Crystal & Space group & Case & experiment & Theory & Remark & Result \\
\hline
TaB2F8 & C2/m & on the lattice of VB2F8 & - & r2SCAN+D3(BJ) & without LO-TO splitting & highest-frequency Γ mode without LO–TO splitting 1280 1/cm \\
Ba$_2$V$_3$O$_9$ & #4 & - & volume = 14.70 Å³/atom (diffraction) & PBEsol & - & cell volume per atom 14.6 Å³ per atom \\
YNbO$_4$ & #14 & - & - & PBEsol & - & polycrystalline transverse sound velocity 4.016 km s⁻¹; Debye temperature Θ$_D$ from the average sound velocity 568.3 K \\
SiO$_2$ & #14 & - & SiO2 (P3221): volume = 12.54 Å³/atom (diffraction) & vdW-DF3-opt1 & - & cell volume per atom 13.4 Å³ per atom \\
B2ClBr5 & Pm & at 8 GPa & - & M06 & - & calculated minimum direct energy gap 5.042 eV \\
TaV$_2$C$_2$ & #166 & - & - & MACE-MPA-0 (machine-learned potential) & - & polycrystalline shear modulus in the Voigt-Reuss-Hill approximation 126.3 GPa; E$_{Hill}$ 325.1 GPa; C$_{11}$ 451.5 GPa; C$_{12}$ 127.3 GPa; C$_{13}$ 166.3 GPa; C$_{33}$ 470.9 GPa \\
K2NiF4-type Ca$_2$SiO$_4$ & #139 & +1% equibiaxial strain in (100) & - & PBE0 & - & calculated minimum direct energy gap 7.673 eV; E$_{strained}$ − E$_{unstrained}$ 2.146 meV per atom; average in-plane stress (tensile positive) 3.202 GPa \\
CoPtSi4 & P4/mmm & at 3 GPa & - & LDA & - & average DOS within approximately ±0.2 eV of the Fermi level 0.203 states/eV per atom \\
Zr$_2$VWCo$_2$Si$_4$ & #21 & - & - & PBEsol+DMFT & - & maximum dynamically screened moment of a d shell in the paramagnetic state 0.984 μ_B; max. instantaneous d moment 2.058 μ_B; quasiparticle mass renormalization 1.652 \\
Ba$_2$CaS$_3$ & #71 & - & - & PBEsol & - & calculated E$_{gap}$ 2.00 eV \\
ordered LaIn$_{0.5}$Ga$_{1.5}$Al$_2$ & #38 & +0.8% strain applied along the [001] axis & - & HSE12s & - & average DOS within approximately ±0.2 eV of the Fermi level 0.448 states/eV per atom; E$_{strained}$ − E$_{unstrained}$ 0.340 meV per atom; uniaxial stress (tension positive) 0.586 GPa \\
ordered Na$_{1.25}$Li$_{0.75}$S & #6 & - & - & PBEsol+D3(BJ) & doubtful: it includes the strain energy of another functional's geometry & E$_f$ -1.31 eV/atom \\